Computed values

Cr₂Mn₃Al [P4/mmm, No. 123], pressurized to 5 GPa
functional: DFT (r2SCAN)
cell volume per atom: 11.0 Å^3/atom

WCoNi₂Si₅ [Imm2, No. 44]
functional: DFT (r2SCAN)
cell volume per atom: 13.3 Å^3/atom

Nb₃SnS₆ [P6₃22, No. 182]
functional: BEEF-vdW
cell volume per atom: 21.7 Å^3/atom

MnRu₂Zn [Fm3̄m, No. 225]
functional: DFT (PBEsol)
remark: not the ground state
cell volume per atom: 12.8 Å^3/atom

TiAu4 [I4/m], -1% biaxial strain in the (001) plane
functional: DFT (r2SCAN)
cell volume per atom: 16.9 Å^3/atom

TiCo4Cu [F-43m]
functional: DFT (PBEsol)
cell volume per atom: 11.4 Å^3/atom

In4HgTe3 [P2/c]
functional: DFT (PBEsol)
cell volume per atom: 28.9 Å^3/atom

Ba₂Pt₂Pd₂As₃ [I4̄m2, No. 119]
functional: DFT (r2SCAN)
cell volume per atom: 22.1 Å^3/atom

Sn₄PbSe₅ [I4/m, No. 87]
functional: DFT (r2SCAN)
cell volume per atom: 27.7 Å^3/atom

cubic Pt₃Al, ε_biax = -0.8% in the (110) plane
functional: DFT (r2SCAN)
cell volume per atom: 14.6 Å^3/atom

C₂H₆Hg [P2₁/c, No. 14], pressurized to 2 GPa
functional: PET-OMat-S+D3(BJ) (machine-learned potential)
cell volume per atom: 9.2 Å^3/atom

rock-salt scandium(III) nitride [Fm3̄m, No. 225]
functional: vdW-DF
cell volume per atom: 11.8 Å^3/atom
measured: volume = 10.94 Å³/atom (diffraction)

CuScSeTe [R3m, No. 160]
functional: DFT (r2SCAN)
cell volume per atom: 27.1 Å^3/atom

NpZn₃ [Pm3̄m, No. 221]
functional: DFT (r2SCAN)
remark: not the ground state
cell volume per atom: 19.4 Å^3/atom

Au₃AgIn₃Sb₂ [I4̄m2, No. 119], ε_biax = -1% in the (110) plane
functional: hybrid DFT (HSE06)
cell volume per atom: 24.0 Å^3/atom

In₅AlP₃Sb₃ [Amm2, No. 38], +1.6% uniaxial strain parallel to [010]
functional: hybrid DFT (HSE06)
cell volume per atom: 24.2 Å^3/atom

ordered In₀.₇₅Ga₀.₂₅Te₀.₂₅Se₀.₇₅ [R3m, No. 160], -2.4% uniaxial strain parallel to [112̄0]
functional: r2SCAN+D3(BJ)
cell volume per atom: 29.4 Å^3/atom

chalcopyrite copper thiogallate [I4̄2d, No. 122], +1.5% uniaxial strain parallel to [100]
functional: hybrid DFT (HSE06)
cell volume per atom: 19.0 Å^3/atom
measured: unstrained CuGaS2 (I-42d): volume = 18.72 Å³/atom (diffraction)

InPd4BiSb2 [Cm], Imm2 order
functional: DFT (r2SCAN)
cell volume per atom: 20.9 Å^3/atom

ScMn2Al4 [I4/mmm]
functional: MACE-MPA-0 (machine-learned potential)
cell volume per atom: 15.1 Å^3/atom

ZrCo₅ [P6/mmm, No. 191]
functional: MACE-MPA-0 (machine-learned potential)
cell volume per atom: 13.0 Å^3/atom

chalcopyrite silver gallium disulfide [I4̄2d, No. 122], ε_biax = -1.6% in the (100) plane
functional: hybrid DFT (HSE06)
cell volume per atom: 21.4 Å^3/atom
measured: unstrained AgGaS2 (I-42d): volume = 21.15 Å³/atom (diffraction)

SrGeCl6 [Fm-3m]
functional: hybrid DFT (HSE06)
cell volume per atom: 34.8 Å^3/atom

tetragonal dizinc titanate, ε_biax = +1.5% in the (001) plane
functional: rigid-ion Morse (force field)
cell volume per atom: 10.8 Å^3/atom
measured: unstrained Zn2TiO4 (P4322): volume = 10.81 Å³/atom (diffraction)